Computed values

optB86b-vdW gives Fe₂P (P-62m, no. 189) a spin moment of Fe of 2.15 μB. Experiment gives it an ordered moment of 0.92 μB (single crystal, for Fe, 77 K, polarized neutron diffraction at liquid-nitrogen temperature).

r2SCAN+D4 gives gillespite (BaFeSi₄O₁₀) a spin moment of Fe of 3.42 μB.

DFT-PBE predicts that rhombohedral BiFeO3 (R3c) has a spin moment of Fe of 3.48 μB. Experimentally, BiFeO3 (R3c) has an ordered moment of 4.11 μB (rhombohedrally distorted perovskite, single crystal, for Fe).

revPBE gives Fe₂Mo₃O₈ (P6₃mc, no. 186) a spin moment of Fe of 3.37 μB and a spin moment of Mo of 0.07 μB. Measurements on Fe2Mo3O8 (P63mc) find an ordered moment of 4.61 μB (hexagonal polar, for Fe, 1.7 K, neutron powder diffraction).

HSE06+D3 gives inverse Heusler Fe₂CoSi a spin moment of Fe of 3.00 μB and a spin moment of Co of 1.49 μB.

HSE06+D3 gives Fe₂B₂O₅ (P-1, no. 2) (remark: D3 may have made this false) a spin moment of Fe of 3.42 μB.

optB86b-vdW predicts that calcite-type FeBO3 (R-3c) has a spin moment of Fe of 3.68 μB. As measured, it has an ordered moment of 4.7 μB (for Fe, 77 K).

revPBE gives Bi₂Fe₄O₉ (Pbam, no. 55) a spin moment of Fe of 3.61 μB and a spin moment of O of 0.17 μB. In the lab, it shows an ordered moment of 3.52 μB (single crystal, for Fe, 15 K, single-crystal neutron diffraction).

r2SCANh predicts that clinopyroxene CaFeSi₂O₆ has a spin moment of Fe of 3.48 μB.

revPBE gives PbO-type FeSe a spin moment of Fe of 2.29 μB.

revPBE gives FeO (Fm-3m) a spin moment of Fe of 3.37 μB. When it is measured, the ordered moment is 4.03 μB (for Fe, for the composition Fe₀.₉₉O, at 8 K, by neutron diffraction, on a powder).

rev-vdW-DF2 predicts that brownmillerite Ca₂Fe₂O₅ has a spin moment of Fe of 3.44 μB. In experiments on it, the ordered moment is 4.5 μB (for Fe, 4.2 K).

DFT (LDA) predicts that Bi3FeMo2O12 (C2/c) has a spin moment of Fe of 3.46 μB.

optB88-vdW predicts that BaFe2Se3 (Pnma) has a spin moment of Fe of 2.37 μB. In the lab, it shows an ordered moment of 2.8 μB (orthorhombic Pnma, powder, for Fe, neutron scattering).

B3LYP gives pyrite FeS2 (Pa-3) a spin moment of Fe of 0.00 μB.

r2SCAN+D3 gives frohbergite (FeTe₂) a spin moment of Fe of 0.00 μB.